{"formula": "ordered Cu2HgSi0.5Ge0.5S4", "sg": "Amm2", "xc": "HSE06", "computed direct band gap [eV]": 1.380}
{"formula": "Mg2HgZnSe4", "sg": "R3m", "case": "on the lattice of Mg2HgZnS4", "xc": "PBEsol", "computed direct band gap [eV]": 0.856}
{"formula": "UAu2", "sg": "P6/mmm", "xc": "LDA", "remark": "not the ground state", "lowest optical-branch frequency at the BZ center (negative for an imaginary mode) [cm-1]": 70.83}
{"formula": "ordered Mg0.5Cd0.25Zn0.25O", "sg": "Pm", "case": "-0.8% [100] uniaxial strain", "xc": "HSE06@PBE", "computed direct band gap [eV]": 2.990}
{"formula": "Mg4Au3Sn", "sg": "R-3m", "xc": "HSE06", "computed band-gap energy [eV]": 0.00}
{"formula": "Zr2IrPd3Si4", "sg": "P-4m2", "xc": "PET-OMat-S (machine-learned potential)", "Hill shear modulus [GPa]": 49.70, "isotropic Young's modulus in the Voigt–Reuss–Hill (VRH) scheme [GPa]": 135.6, "c11 [GPa]": 228.6, "c12 [GPa]": 146.0, "c13 [GPa]": 135.1, "c33 [GPa]": 213.3}
{"formula": "ordered ScTa0.5Nb0.5O4", "sg": "Pnc2", "case": "+1.2% (001) biaxial strain", "xc": "PBEsol", "conduction-band effective mass [m₀]": 1.67}
{"formula": "Pb5CdSe3Te3", "sg": "P3m1", "case": "-4.5% biaxial strain parallel to (11-20), zero out-of-plane strain", "xc": "PBEsol", "remark": "doubtful: two programs disagree under PBEsol", "strain energy per atom [meV per atom]": 50.66}
{"formula": "La2PdZnSb2O2", "sg": "P-4m2", "xc": "MACE-MPA-0 (machine-learned potential)", "average volume per atom [Å³ per atom]": 20.8}
{"formula": "TiMnO4", "sg": "P21/c", "case": "-2% biaxial strain in the (001) plane", "xc": "r2SCAN", "conduction-band effective mass [m₀]": 0.63}
{"formula": "Zr5PtFe4", "sg": "P4/mmm", "case": "magnetic moments reversed on every other (100) plane", "xc": "r2SCAN", "net spin moment [Bohr magnetons per atom]": 0.00}
{"formula": "ordered Cu3Si0.5Ge0.5", "sg": "Pmm2", "case": "uniaxial ε_[100] = -3%, ε⊥ = 0", "xc": "LDA (VWN)", "electronic density of states near the Fermi level (within about 0.2 eV) [states/eV per atom]": 0.268}
{"formula": "IrCo3Ni", "sg": "Imm2", "case": "-2% biaxial strain in the (010) plane", "xc": "rVV10", "net spin moment [Bohr magnetons per atom]": 0.00}
{"formula": "Fe3Co3Pt2", "sg": "Fmmm", "xc": "N12", "electronic density of states near the Fermi level (within about 0.2 eV) [states/eV per atom]": 1.029, "spin polarization ratio near the Fermi energy [%]": -43.48, "largest atomic spin magnetic moment [μB]": 2.608}
{"formula": "Sr5La", "sg": "P4/mmm", "xc": "PBEsol", "K0 [GPa]": 15}
{"formula": "BaSr2S3", "sg": "C2/m", "xc": "PBEsol+SOC", "average volume per atom [Å³ per atom]": 28.3}
{"formula": "open-framework Si (Si24)", "case": "uniaxial ε_[001] = +1.6%, ε⊥ = 0", "xc": "LDA", "computed direct band gap [eV]": 0.526, "expt.": "unstrained Si (Cmcm): smallest direct gap 1.51 eV (single crystal, optical absorption)"}
{"formula": "ordered CdS0.25Se0.5Te0.25", "sg": "P2/m", "xc": "r2SCAN", "mean distance between the cadmium site and the 6 closest atoms [Å]": 2.870}
{"formula": "Cd7Se5Te2", "sg": "R3m", "xc": "MACE-MPA-0 (machine-learned potential)", "remark": "without LO-TO splitting", "maximum zone-center phonon frequency (no LO-TO splitting) [cm-1]": 179}
{"formula": "ordered Cd0.5Hg0.5Se", "sg": "I-42d", "xc": "HSE06", "computed direct band gap [eV]": 0.650}
{"formula": "ScTi5N6", "sg": "C2/m", "case": "at 4 GPa", "xc": "BEEF-vdW", "electronic density of states near the Fermi level (within about 0.4 eV) [states/eV per atom]": 0.398}
{"formula": "Nb6Fe7", "sg": "R-3m", "case": "at 2 GPa", "xc": "HSE06", "net spin moment [Bohr magnetons per atom]": 1.24}
{"formula": "H4CuO2Cl2", "sg": "Pmna", "xc": "TASK", "largest atomic spin magnetic moment [μB]": 0.669}
{"formula": "CuNbO3", "sg": "C2/m", "xc": "SevenNet-l3i5 (machine-learned potential)", "average volume per atom [Å³ per atom]": 14.8, "expt.": "volume 13.54 Å³/atom (diffraction)"}